r2SCAN meta-GGA run on Fe3Ga in Pm-3n finished: density of states within about 0.4 eV of the Fermi level = 0.519 states/eV per atom, spin polarisation near the Fermi level = -24.93 %, largest spin moment on one atom = 2.564 μB [expt.: Fe3Ga (Fm-3m): ordered moment 1.7 μB (for Fe)]
SG4 run on Sc4Sb3Se in Cmmm, Sn substituting for Sb (site 1 of 2), 1 in 12 finished: density of states within about 0.4 eV of the Fermi level = 0.322 states/eV per atom
GGA-PBEsol run on Sc3HfC2Sb2 in P3m1 finished: density of states within about 0.4 eV of the Fermi level = 0.421 states/eV per atom
r2SCAN meta-GGA run on CaY2Al9 in R-3m, point defect Lu_Y, substitution level 1/8 finished: density of states within about 0.4 eV of the Fermi level = 0.421 states/eV per atom
DFT-LDA run on RuIr in I41/amd, Au substituting for Ir, 1 in 16 finished: density of states within about 0.4 eV of the Fermi level = 0.993 states/eV per atom
vdW-DF-cx run on lanthanum cobaltate in Pnma (remark: doubtful: the average over energy may be far from the value at the Fermi level itself, and can even change the other way) finished: density of states within about 0.4 eV of the Fermi level = 0.727 states/eV per atom
GGA-PBEsol run on Co3Sn2Se2 in R-3m finished: density of states within about 0.4 eV of the Fermi level = 0.645 states/eV per atom, spin polarisation near the Fermi level = 7.90 %
HSE06 hybrid DFT run on MgZr2 in C2/m, point defect Na_Zr, substitution level 1/24 finished: density of states within about 0.4 eV of the Fermi level = 0.496 states/eV per atom
r2SCAN meta-GGA run on LaAgCuZn3 in P-6m2, neutral He interstitial, 36-atom cell finished: density of states within about 0.4 eV of the Fermi level = 0.424 states/eV per atom
TM run on Ir3Pt in I4/mmm, neutral point defect Vac_Ir (site 2 of 2), periodic cell with 32 atoms finished: density of states within about 0.4 eV of the Fermi level = 1.113 states/eV per atom
GGA-PBEsol run on ordered InTe0.5Se0.5 in R-3m, neutral point defect Vac_Te, periodic cell with 28 atoms finished: density of states within about 0.4 eV of the Fermi level = 0.364 states/eV per atom
HSE06 hybrid DFT run on LaTiPO in P4/nmm, point defect Zr_La, substitution level 1/8 finished: density of states within about 0.4 eV of the Fermi level = 0.351 states/eV per atom
mBEEF run on Al4Hf2ZrC6 in R3m finished: density of states within about 0.4 eV of the Fermi level = 0.118 states/eV per atom
HISS run on AgCu6 in I4/mmm finished: density of states within about 0.4 eV of the Fermi level = 0.217 states/eV per atom
rev-vdW-DF2 run on Ba2SnBi2 in P4/mbm finished: density of states within about 0.4 eV of the Fermi level = 0.486 states/eV per atom
optB88-vdW run on RuIrS4 in P21/c finished: density of states within about 0.4 eV of the Fermi level = 0.521 states/eV per atom
r²SCAN+rVV10 run on V6IrGa in Pm-3 finished: density of states within about 0.4 eV of the Fermi level = 0.884 states/eV per atom
optB88-vdW run on Mg2ZrRh in F-43m, point defect Cd_Mg (next to 4 Mg and 4 Zr), substitution level 1/16 finished: density of states within about 0.4 eV of the Fermi level = 0.826 states/eV per atom
GGA-PBEsol run on Y4GeBiSe2 in P2/m, Sn substituting for Bi, 1 in 4 finished: density of states within about 0.4 eV of the Fermi level = 0.269 states/eV per atom
GGA-PBEsol run on D022 VAl3 in I4/mmm, Li substituting for V, 1 in 9 finished: density of states within about 0.4 eV of the Fermi level = 0.327 states/eV per atom
HSE03 run on Y4RhAl in F-43m, point defect Tl_Al, substitution level 1/4 finished: density of states within about 0.4 eV of the Fermi level = 0.678 states/eV per atom
optB88-vdW run on TaNb2As in I-4 finished: density of states within about 0.4 eV of the Fermi level = 0.700 states/eV per atom
HSE12 run on Y3Rh2NiIn3 in P31m, point defect Sc_Y, substitution level 1/9 finished: density of states within about 0.4 eV of the Fermi level = 0.460 states/eV per atom
r2SCAN meta-GGA run on Hf2TaTe6 in C2/m finished: density of states within about 0.4 eV of the Fermi level = 0.418 states/eV per atom